CoMnSb (space group I-4m2) was studied in PET-OMat-S (machine-learned potential) (remark: not the ground state), where its bulk modulus equals 121 GPa.
ordered Mg0.5Zn0.5O (space group R-3m) was studied in PBE+D3(BJ), where its bulk modulus equals 156 GPa.
Within MACE-MPA-0 (machine-learned potential), ordered In0.5Ga0.5Sb (space group P3m1) is found to have a bulk modulus of 44 GPa.
Na (space group Im-3m) was studied in PBE, where its bulk modulus equals 8 GPa. Experimentally, it has a bulk modulus of 6.8 GPa (experimental value quoted from Kittel's table).
InSc2AlS6 (space group R3) was studied in MACE-MPA-0 (machine-learned potential), where its bulk modulus equals 80 GPa.
Ge3SiS8 (space group R-3m) was studied in PET-OMAD-S (machine-learned potential), where its bulk modulus equals 61 GPa.
Within MACE-MPA-0 (machine-learned potential), TiMoCo4 (space group F-43m) is found to have a bulk modulus of 175 GPa.
Within MACE-MPA-0 (machine-learned potential), beta-tritin tetranitride is found to have a bulk modulus of 128 GPa. In experiments on Sn3N4 (γ, spinel, Fd-3m), the bulk modulus is 149 GPa (equation of state).
Within PET-OMat-S (machine-learned potential), NaNbSe2 (space group P6_3/mmc) is found to have a bulk modulus of 66 GPa.
Li2TaNbO6 (space group R-3) was studied in MACE-MPA-0 (machine-learned potential), where its bulk modulus equals 141 GPa.
Within PET-MAD-S 1.6 (machine-learned potential), wurtzite aluminum monophosphide (space group P6_3mc) is found to have a bulk modulus of 82 GPa. Experiment gives AlP (F-43m) a bulk modulus of 95 GPa.
Within PBE, Nb (columbium) (space group Im-3m) is found to have a bulk modulus of 168 GPa. When Nb (Im-3m) is measured, the bulk modulus is 171 GPa (isothermal, diamond anvil cell XRD).
Within MACE-MPA-0 (machine-learned potential), L12 Fe3Ga (space group Pm-3m) is found to have a bulk modulus of 142 GPa.
Within PBEsol, ZrWSe2Te2 (space group P2/m) is found to have a bulk modulus of 35 GPa.
VWCN (space group P3m1) was studied in SevenNet-l3i5 (machine-learned potential), where its bulk modulus equals 308 GPa.
RbLiS (space group P6_3/mmc) was studied in r2SCAN, where its bulk modulus equals 28 GPa.
Within PET-OMAD-S+D3(BJ) (machine-learned potential), ordered ZnS0.5Se0.5 (space group P-4m2) is found to have a bulk modulus of 74 GPa.
Within PET-OMat-S (machine-learned potential), YScAuGa (space group F-43m) is found to have a bulk modulus of 79 GPa.
WZ indium monoarsenide was studied in AM05, where its bulk modulus equals 54 GPa. When InAs (zincblende, F-43m) is measured, the bulk modulus is 60 GPa.
Within PET-OMat-S (machine-learned potential), rutile-type iron difluoride is found to have a bulk modulus of 93 GPa. In the lab, FeF2 (P42/mnm) shows a bulk modulus of 100 GPa.
ordered Hf0.25Zr0.75O2 (space group R-3m) was studied in MACE-MPA-0+D3(BJ) (machine-learned potential), where its bulk modulus equals 245 GPa.
Within PBE, GeHfO4 (space group Cmmm) is found to have a bulk modulus of 208 GPa. Experiment gives GeHfO4 (I41/a) a bulk modulus of 242 GPa.
Within EAM (force field), Fe9PtPd2 (space group P4/mmm) is found to have a bulk modulus of 146 GPa.
Within SevenNet-l3i5 (machine-learned potential), ordered Mg0.6Zn0.4O (space group R-3m) is found to have a bulk modulus of 155 GPa.
MgGeAs2 (magnesium germanium diarsenide) (space group Pna2_1) was studied in PET-OMat-S (machine-learned potential), where its bulk modulus equals 51 GPa.
TiSiO4 (titanium orthosilicate) (space group Cmmm) was studied in MACE-MPA-0 (machine-learned potential), where its bulk modulus equals 248 GPa.
Within r2SCAN+rVV10, ScGa2AlO6 (space group P-6m2) is found to have a bulk modulus of 203 GPa.
Within PBEsol, L12 Fe3Pt (space group Pm-3m) (remark: doubtful) is found to have a bulk modulus of 196 GPa.
Within MACE-MPA-0 (machine-learned potential), Fe3CoMnNi (space group P4mm) is found to have a bulk modulus of 144 GPa.
ZrSiSe (zirconium silicon selenide) (space group P4/nmm) was studied in PET-MAD-S 1.6 (machine-learned potential), where its bulk modulus equals 92 GPa. In the lab, it shows a bulk modulus of 80 GPa (tetragonal P4/nmm, 298 K, Birch-Murnaghan fit, B0' = 16, high-pressure synchrotron XRD).
Within PBEsol, In4P2AsSb (space group P-4m2) is found to have a bulk modulus of 56 GPa.
YN (yttrium(III) nitride) (space group P6_3/mmc) (started as NiAs type) was studied in PBE, where its bulk modulus equals 146 GPa.